Simulation summary

When h-MgO ((112̄0) biaxial strain, ε = -0.8%) is calculated with DFT-PBE, the a-axis lattice constant is 3.504 angstrom, the c-axis length is 4.197 angstrom, the ρ is 2.975 g cm⁻³, the average distance from each atom to its closest neighbor is 2.030 angstrom, the shortest Mg–neighbor distance in the first coordination shell is 2.030 angstrom and the longest center-to-vertex distance in the Mg coordination polyhedron is 2.098 angstrom. Measurements on unstrained MgO (periclase, Fm-3m) find a density of 3.6 g/cm³ (298 K).
When ordered AlAs₀.₇₅Sb₀.₂₅ in R3m (P = 2 GPa) is calculated with DFT-PBE, the a-axis lattice constant is 4.098 angstrom, the c-axis length is 40.24 angstrom, the ρ is 3.868 g cm⁻³, the average distance from each atom to its closest neighbor is 2.481 angstrom, the shortest As–neighbor distance in the first coordination shell is 2.457 angstrom and the longest center-to-vertex distance in the As coordination polyhedron is 2.491 angstrom.
When CaPd₂As₂ in I4/mmm is calculated with DFT-PBEsol, the a-axis lattice constant is 4.281 angstrom, the c-axis length is 10.14 angstrom, the ρ is 7.199 g cm⁻³ and the average distance from each atom to its closest neighbor is 2.639 angstrom. Experimentally, it has a = 4.299, c = 10.102 Å.
We ran DFT (r2SCAN) on V₂NbN₃ in P6̄ ((0001) biaxial strain, ε = +2.25%) and found that its a-axis lattice constant is 5.121 angstrom, its c-axis length is 2.762 angstrom, its ρ is 6.269 g cm⁻³, its average distance from each atom to its closest neighbor is 1.987 angstrom, its shortest Nb–neighbor distance in the first coordination shell is 2.158 angstrom and its longest center-to-vertex distance in the Nb coordination polyhedron is 2.158 angstrom.
We ran DFT (r2SCAN) on Se in C2/m (P = 3 GPa) and found that its a-axis lattice constant is 6.737 angstrom, its unit-cell edge length b is 3.751 angstrom, its c-axis length is 5.188 angstrom, its ρ is 6.005 g cm⁻³, its average distance from each atom to its closest neighbor is 2.632 angstrom and its shortest Se–neighbor distance in the first coordination shell is 2.610 angstrom. As measured, Se (grey, P3121) at ambient pressure has a density of 4.8 g/cm³ (298 K).
We ran DFT-PBEsol on an ultrathin sheet of Sb₂SeTe₂ and found that its a-axis lattice constant is 4.162 angstrom, its average distance from each atom to its closest neighbor is 2.970 angstrom and its geometric thickness (center to center of the outermost atoms) is 7.019 angstrom.
We ran DFT (r2SCAN) on Sr2Hf2O5Te in I422 (at 2 GPa) and found that its a-axis lattice constant is 5.814 angstrom, its c-axis length is 9.697 angstrom, its ρ is 7.495 g cm⁻³, its average distance from each atom to its closest neighbor is 2.327 angstrom, its shortest Te–neighbor distance in the first coordination shell is 2.719 angstrom and its longest center-to-vertex distance in the Te coordination polyhedron is 3.195 angstrom.
We ran DFT-PBEsol on NbGe₂ in I4/mmm (P = 3 GPa) and found that its a-axis lattice constant is 3.338 angstrom, its c-axis length is 8.428 angstrom, its ρ is 8.422 g cm⁻³, its average distance from each atom to its closest neighbor is 2.736 angstrom and its average Nb-site bond length (10 nearest neighbors) is 2.755 angstrom. Experimentally, NbGe2 (CrSi2 type, P6222) at ambient pressure has a density of 8.295 g/cm³ (X-ray density).
We ran DFT-PBE on ErFe₂Co₂B in Cmm2 and found that its a-axis lattice constant is 5.050 angstrom, its unit-cell edge length b is 8.576 angstrom and its c-axis length is 6.938 angstrom.
When PtNiCu₂Al₄ in Pmmm is calculated with DFT-PBE, the a-axis lattice constant is 3.005 angstrom, the unit-cell edge length b is 5.935 angstrom, the c-axis length is 6.033 angstrom, the ρ is 7.544 g cm⁻³ and the average distance from each atom to its closest neighbor is 2.572 angstrom.
We ran DFT-PBE on HfTa3C4 in Pm-3m and found that its a-axis lattice constant is 4.513 angstrom, its ρ is 13.90 g cm⁻³, its average distance from each atom to its closest neighbor is 2.257 angstrom, its shortest Hf–neighbor distance in the first coordination shell is 2.257 angstrom and its longest center-to-vertex distance in the Hf coordination polyhedron is 2.257 angstrom.
When Rb2Fe4Zn2O7 in P42/mnm is calculated with PBE+U, the a-axis lattice constant is 10.95 angstrom and the c-axis length is 3.630 angstrom.
We ran DFT (r2SCAN) on Ti3Mo3Al2C4 in P-3m1 (at 4 GPa) and found that its a-axis lattice constant is 3.042 angstrom, its c-axis length is 18.38 angstrom, its ρ is 6.013 g cm⁻³, its average distance from each atom to its closest neighbor is 2.212 angstrom, its shortest Al–neighbor distance in the first coordination shell is 2.782 angstrom and its longest center-to-vertex distance in the Al coordination polyhedron is 3.042 angstrom.
We ran DFT-PBE on Fe7Pd in Cmmm (-1% uniaxial strain along [100]) and found that its a-axis lattice constant is 2.877 angstrom, its unit-cell edge length b is 4.178 angstrom, its c-axis length is 16.30 angstrom, its ρ is 8.430 g cm⁻³, its average distance from each atom to its closest neighbor is 2.458 angstrom and its shortest Pd–neighbor distance in the first coordination shell is 2.536 angstrom.
When KSc₂TaO₆ in P4mm is calculated with DFT-PBE, the a-axis lattice constant is 3.966 angstrom, the c-axis length is 8.374 angstrom, the ρ is 5.118 g cm⁻³ and the average distance from each atom to its closest neighbor is 2.086 angstrom.
We ran DFT (r2SCAN) on α-B₆O and found that its a-axis lattice constant is 5.377 angstrom, its c-axis length is 12.28 angstrom, its ρ is 2.620 g cm⁻³, its average distance from each atom to its closest neighbor is 1.577 angstrom, its shortest O–neighbor distance in the first coordination shell is 1.491 angstrom and its longest center-to-vertex distance in the O coordination polyhedron is 1.491 angstrom. Experiment gives it a = 5.386, c = 12.319 Å (diffraction) and a density of 2.65 g/cm³ (B4C type, powder, calculated from cell for B12O2, X-ray density).